GaMoO(PO4)2 (space group P4cc, #103) was studied in r²SCAN+U, where its theoretical least direct gap equals 2.93 eV. NiRuTaTe2 (space group P-1) was studied in r²SCAN+rVV10, where its volume equals 20 Å³/atom. Ir2OSe2 (space group Pbcn, #60) was studied in r²SCAN+rVV10, where its volume equals 15 Å³/atom. NaLuSi2O6 (space group C2/c) was studied in DD-r²SCANH with spin-orbit coupling, where its theoretical band gap equals 8.8 eV. WICl3 (space group Immm, #71) was studied in HSEsol, where its volume equals 28 Å³/atom. Within r²SCAN+rVV10, scheelite-type NH4ReO4 is found to have a volume of 11 Å³/atom. When it is measured, the volume is 11.21 Å³/atom (120 K, diffraction). Within HSE06, Na2SrAsH (space group P4/mbm, #127) is found to have a formation energy of -0.6 eV/atom. Within r²SCAN+rVV10, Ba2PdZn3As4 (space group P-4m2, #115) is found to have a density of 6.51 g/cm³, an energy above competing phases of 70 meV/atom, a cohesive energy of 3.40 eV/atom and a states at Fermi level of 0.36 per eV per atom. Na2Pd3Tl (space group P6/mmm, #191) was studied in r2SCAN, where its density equals 7.26 g/cm³, its energy above competing phases equals -5 meV/atom and its states at Fermi level equals 0.30 per eV per atom. LuNi2Bi (space group Fm-3m, #225) was studied in r2SCAN, where its volume equals 17 Å³/atom. Within r²SCAN+U+rVV10, Rb2FeCl4 (space group I4/mmm, #139) is found to have a density of 3.10 g/cm³ and an energy above competing phases of -8 meV/atom. Within PBEsol+DMFT at 600 K with U = 6.8 eV and a fixed double counting, Co2Cu (space group R-3m) (u: 6.8, double counting: fixed, kelvin: 600) is found to have a magnetic ions' share of the states at the poorer edge of the gap by DMFT, taken as 0 if there is no gap or a wide band sets it of 0.0 %. Within r²SCAN+D4, OH2Cl (space group Cm) is found to have a density of 1.29 g/cm³ and an energy above competing phases of 65 meV/atom. BaAl2Se4 (space group Cccm, #66) was studied in HSEsol, where its theoretical band gap equals 4.0 eV. ThMnAl (space group Imma, #74) was studied in r2SCAN, where its volume equals 21 Å³/atom. K2Fe2MoO5 (space group C2) was studied in r²SCAN+U, where its net magnetic moment equals 0.5 μB/atom. Within HSE06+D3, Hf2BrCl5 (space group Amm2) is found to have a volume of 26 Å³/atom. Within r²SCAN+U, VBrF (space group I41md) is found to have a theoretical band gap of 3.0 eV. Within PBE+U, Mn(SO4)(OH) (space group C2/c, #15) is found to have a volume of 12 Å³/atom. Within r²SCAN+U, CoCrO4 (space group Cmcm, #63) is found to have a spin polarisation of a current along its best direction of 0.0 %, a largest altermagnetic splitting of 0.00 eV, a mean altermagnetic splitting of 0.000 eV and a lead of the best altermagnetic order over the best other of -1.3 meV per magnetic atom. Ba2YBiO6 (space group C2/m, #12) was studied in PBE, where its net magnetic moment equals 0.0 μB/atom. Within r2SCAN, Li3Ca2ZnN3 (space group P-6m2, #187) is found to have a density of 2.64 g/cm³ and a cohesive energy of 3.29 eV/atom. Cu3GeO5 (space group P-1, #2) was studied in r2SCAN, where its net magnetic moment equals 0.1 μB/atom. MoPt3 (space group P63/mmc) was studied in PBE, where its shear modulus equals 100.2 GPa and its Young's modulus equals 267 GPa.